Computed values

* monoclinic Sc3BiSe4S2 in P21/m: PET-OMat-S (machine-learned potential) bulk modulus B_0 54 GPa
* trigonal AuSnAs(11-20) surface in P3m1, 5.9 Å thick film: DFT-PBEsol E_surf 0.68 J/m2
* Mg2CuInS4 in I-42m, Cl substituting for S, 1 in 16: MS1 (remark: doubtful: it includes the strain energy of another functional's geometry) energy of substitution 0.85 eV
* monoclinic Lu4Te3S4 in C2/m: DFT-PBEsol volume 25.2 A^3/atom
* stannite-type Cu2CdSnTe4: HISS calculated HOMO-LUMO energy gap ΔE_HL 0.974 eV
* orthorhombic ordered ZrFe4Si1.5Ge0.5 in Amm2: DFT (r2SCAN) (remark: doubtful) enthalpy of formation -0.35 eV atom⁻¹
* hexagonal CuCNS in P63mc, rhodium on the copper site (Rh_Cu), 1 out of 8: PET-OMat-S (machine-learned potential) energy of substitution 1.65 eV
* trigonal Au4AgCu2Sn5 in P3m1, neutral gold vacancy (V_Au) (site 4 of 4), 36-atom supercell: hybrid DFT (HSE06) density of states N(E) averaged over approximately E_F ± 0.4 eV 0.323 states/eV per atom
* tetragonal Fe2MnGeN in I4/mcm: SevenNet-0 (machine-learned potential) bulk modulus B_0 132 GPa
* Sc6SiSe3S2 in C2/m, (010) surface, 16.8 Å film: DFT (LDA) density of states N(E) averaged over approximately E_F ± 0.2 eV 0.572 states/eV per atom
* trigonal NbWS3Se in P3m1: r²SCAN+rVV10 density of states N(E) averaged over approximately E_F ± 0.4 eV 0.369 states/eV per atom
* tetragonal Hf3Se2 in I4/mmm, nanosheet, 1-layer: HSE06+D3(BJ) (remark: doubtful) work function 3.84 eV
* cubic TiMo2Al(110) surface in F-43m, 6.6 Å thick film: hybrid DFT (HSE06) calculated band gap 0.00 eV
* CaNi4Sn6 in I-42m: hybrid DFT (HSE06) calculated band gap 0.00 eV
* tetragonal PtAu2Cu4 in I4/mmm: r²SCAN+SOC density of states N(E) averaged over approximately E_F ± 0.4 eV 0.325 states/eV per atom
* wolframite-type GaTaO4 in P2/c, Rh substituting for Ga, 1 in 4: hybrid DFT (HSE06) calculated maximum gap around the Fermi energy 3.461 eV, calculated HOMO-LUMO energy gap ΔE_HL 3.461 eV; vs observed: undoped GaTaO4 (P2/c): band gap = 4.61 eV (powder, diffuse reflectance)
* CuGeAsS in R3m, (11-20) surface, 5.7 Å film: DFT (r2SCAN) work function 5.25 eV
* CaScSe2 in P4/mmm, (110) surface, 14.0 Å film: optPBE-vdW (remark: doubtful: it includes the strain energy of another functional's geometry) E_surf 0.49 J/m2
* rock-salt TaC in Fm-3m: vdW-DF2 density of states N(E) averaged over approximately E_F ± 0.4 eV 0.347 states/eV per atom
* monoclinic Sc2Te3(010) surface in C2/m, 6.1 Å thick film: hybrid DFT (HSE06) average nearest-neighbor distance ⟨d_NN⟩ 2.821 Å, slab thickness between the outermost nuclei 4.204 Å, separation of the closest pair of atoms 2.780 Å
* tetragonal Y5PdCu4(110) surface in P4/mmm, 9.7 Å thick film: DFT-PBEsol work function 3.25 eV
* orthorhombic TiPdAu2 in Pmmn: DFT-PBEsol density of states N(E) averaged over approximately E_F ± 0.2 eV 0.605 states/eV per atom
* tetragonal V3W3N4(110) surface in P4mm, 6.1 Å thick film: DFT (r2SCAN) work function 3.83 eV
* stannite Cu2HgGeTe4(100) surface in I-42m, 15.3 Å thick film: DFT (LDA) calculated band gap 0.00 eV
* trigonal SrSn2Te3(11-20) surface in P-3m1, 4.5 Å thick film: DFT (r2SCAN) EA 2.83 eV
* monoclinic Cd6TeS4Se in Cm: PET-OMat-S (machine-learned potential) VRH shear modulus G 16.09 GPa, Hill-averaged Young's modulus 43.36 GPa, highest phonon frequency at q = 0 for the cell used in the calculation 268.6 cm-1, enthalpy of mixing ΔH_mix from the Cm end members Cd6S5Se and Cd6Te5Se 17.17 meV atom⁻¹, Poisson's ratio (Voigt–Reuss–Hill average) 0.348, aggregate compressional wave velocity V_P 3.740 km s⁻¹
* tetragonal CrIr2Rh(100) surface in I-4m2, 5.6 Å thick film: DFT-PBEsol work function 5.05 eV
* monoclinic Ti2WCu4Al(010) surface in P21/m, 5.0 Å thick film: AM05 (remark: doubtful: the average over energy may be far from the value at the Fermi level itself, and can even change the other way) density of states N(E) averaged over approximately E_F ± 0.2 eV 0.819 states/eV per atom
* hexagonal Zr5Ir3 in P63/mcm, hafnium on the zirconium site (Hf_Zr) (8-fold site), 1 out of 20: DFT-PBEsol energy of substitution -0.05 eV
* triclinic MgAuF5 in P-1, neutral antisite gold on the magnesium sublattice (Au_Mg), 28-atom supercell: DFT (r2SCAN) avg. 1NN radial relaxation around the defect (+ outward, − inward) 0.208 Å, largest host-atom relaxation distance 0.436 Å
* MnBiSe2Br, (001) surface slab, ~13 Å thick, outermost Bi replaced by As: DFT-PBEsol average nearest-neighbor distance ⟨d_NN⟩ 2.569 Å, thickness t measured between outermost atomic centres 10.68 Å, nearest-neighbor distance between a substituted site and the rest of the film 2.362 Å
* CuAl2Se3I in Cm, (010) surface, 7.8 Å film: rev-vdW-DF2 (remark: doubtful: it includes the strain energy of another functional's geometry) E_surf 0.54 J/m2